Simulation summary

| compound | space group | system | method | remark | result | expt. |
|---|---|---|---|---|---|---|
| ordered In₂S₁.₅Se₁.₅ | C2 | point defect As_{Se} (site 2 of 2), 1/9 substitution | r2SCAN | - | unit-cell edge length a 11.76 Å; unit cell dimension b 6.792 Å; cell length c 7.159 Å; mean dopant-site bond length (CN = 4) 2.721 Å; ΔV/V (per-atom volumes) 0.128 % | - |
| Ti₄GaC₂Se | P6̄m2 | - | r2SCAN | - | unit-cell edge length a 3.167 Å; cell length c 12.48 Å | - |
| wolframite-type magnesium molybdate | - | point defect Te_{Mo}, 12.5% Te-doped | HSE06 | - | unit-cell edge length a 4.690 Å; unit cell dimension b 5.688 Å; cell length c 4.894 Å; mean dopant-site bond length (CN = 4) 1.885 Å; ΔV/V (per-atom volumes) 0.232 % | - |
| ordered HfS₀.₇₅Se₁.₂₅ | P3m1 | point defect Te_{Se} (site 4 of 5), 1/20 substitution | r2SCAN+D3(BJ) | - | unit-cell edge length a 3.717 Å; cell length c 24.45 Å; mean dopant-site bond length (CN = 3) 2.858 Å; ΔV/V (per-atom volumes) 0.945 % | - |
| PtCu₆ | R3̄m | point defect Au_{Pt}, 1/4 substitution | r2SCAN | - | unit-cell edge length a 4.094 Å; cell length c 17.66 Å; mean dopant-site bond length (CN = 8) 2.562 Å; ΔV/V (per-atom volumes) 0.653 % | - |
| AgAsS | Pnma | point defect Bi_{As}, 1/8 substitution | r2SCAN | - | unit-cell edge length a 12.09 Å; unit cell dimension b 3.963 Å; cell length c 6.027 Å; mean shortest interatomic distance from the doping site 2.510 Å; ΔV/V (per-atom volumes) 2.691 % | - |
| Cr₃NbTi₂N₆ | P3m1 | - | r2SCAN | - | unit-cell edge length a 2.999 Å; cell length c 14.55 Å | - |
| Pb₃TiO₅ | P2₁ | point defect Ag_{Pb} (site 2 of 3), 16.7% Ag-doped | HSE06 | - | unit-cell edge length a 5.574 Å; unit cell dimension b 9.971 Å; cell length c 5.636 Å; mean dopant-site bond length (CN = 4) 2.128 Å; ΔV/V (per-atom volumes) -7.669 % | - |
| α-lead dioxide | Pbcn | point defect Ge_{Pb}, 1/8 substitution | r2SCAN | - | unit-cell edge length a 4.943 Å; unit cell dimension b 5.881 Å; cell length c 5.395 Å; mean dopant-site bond length (CN = 6) 1.941 Å; ΔV/V (per-atom volumes) -4.708 % | - |
| TiNb₂C₂ | C2/c | - | r2SCAN | - | unit-cell edge length a 5.378 Å; unit cell dimension b 9.414 Å; cell length c 5.385 Å; density ρ 6.645 g/cm^3; average nearest-neighbour interatomic distance 2.128 Å; lattice parameter β (conventional cell) 109.1 degrees | - |
| Cu2InMnSe4 | I-42m | - | r2SCAN | - | unit-cell edge length a 5.733 Å; cell length c 11.39 Å | - |
| RbC₂O₂ | P1̄ | point defect N_{C}, 1/12 substitution | r2SCAN | - | unit-cell edge length a 4.528 Å; unit cell dimension b 6.396 Å; cell length c 6.215 Å; mean shortest interatomic distance from the doping site 1.323 Å; ΔV/V (per-atom volumes) -0.005 % | - |
| K₆MnTe₄ | P6₃mc | - | r2SCAN | - | unit-cell edge length a 10.98 Å; cell length c 8.386 Å | a = 10.911, c = 8.387 Å (diffraction) |
| wurtz-stannite Cu₂CdSiS₄ | - | - | PBEsol | - | unit-cell edge length a 7.542 Å; unit cell dimension b 6.390 Å; cell length c 6.192 Å | a = 7.609, b = 6.481, c = 6.249 Å (single crystal, 296 K, single-crystal XRD, on the paper's own axes) |
| enargite-type Cu₃SbS₄ | - | point defect Be_{Cu} (site 2 of 2), 1/12 substitution | r2SCAN | - | unit-cell edge length a 7.520 Å; unit cell dimension b 6.492 Å; cell length c 6.294 Å; mean dopant-site bond length (CN = 4) 2.144 Å; ΔV/V (per-atom volumes) -0.775 % | - |
| Yb4Os7Ge6 | Im-3m | - | r2SCAN | - | unit-cell edge length a 8.268 Å | a = 8.288 Å (U4Re7Si6 type) |
| FeCo₂Ni₂ | R3̄m | - | r2SCAN | - | unit-cell edge length a 2.480 Å; cell length c 30.51 Å; density ρ 8.921 g/cm^3; average nearest-neighbour interatomic distance 2.462 Å; shortest nearest-neighbor distance 2.435 Å | - |
| La₅Pb₂O₁₂ | C2/m | - | PBEsol | - | unit-cell edge length a 13.12 Å; unit cell dimension b 6.304 Å; cell length c 7.766 Å; density ρ 7.041 g/cm^3; average nearest-neighbour interatomic distance 2.274 Å; lattice parameter β (conventional cell) 107.2 degrees | - |
| Al₃BP₂As₂ | Pmm2 | point defect Se_{P} (next to 4 Al), 1/18 substitution | r2SCAN | - | unit-cell edge length a 3.767 Å; unit cell dimension b 3.771 Å; cell length c 10.92 Å; mean dopant-site bond length (CN = 4) 2.493 Å; ΔV/V (per-atom volumes) 0.321 % | - |
| Si₃C | P3̄m1 | - | r2SCAN | - | unit-cell edge length a 3.406 Å; cell length c 11.72 Å | - |
| CsMg2Cd2As3 | Pmmm | Al substituting for Cd, 1 in 8 | r2SCAN | - | unit-cell edge length a 4.421 Å; unit cell dimension b 4.583 Å; cell length c 10.82 Å; mean dopant-site bond length (CN = 4) 2.533 Å; ΔV/V (per-atom volumes) -0.384 % | - |
| Rb2N3I | P4/mbm | As substituting for N (5-fold site), 1 in 12 | HSE06 | - | unit-cell edge length a 6.491 Å; cell length c 8.354 Å; mean shortest interatomic distance from the doping site 1.749 Å; ΔV/V (per-atom volumes) 7.056 % | - |
| KNa₂NiO₂ | I4/mmm | - | r2SCAN | doubtful: the run may have ended in a false, metastable or unconverged electronic or spin state | unit-cell edge length a 4.614 Å; cell length c 9.079 Å | - |
| Pd2Ag7 | P-62m | - | r2SCAN | - | unit-cell edge length a 7.868 Å; cell length c 2.840 Å; density ρ 10.56 g/cm^3; average nearest-neighbour interatomic distance 2.773 Å; average nearest-neighbor distance around Pd (CN = 11) 2.835 Å | - |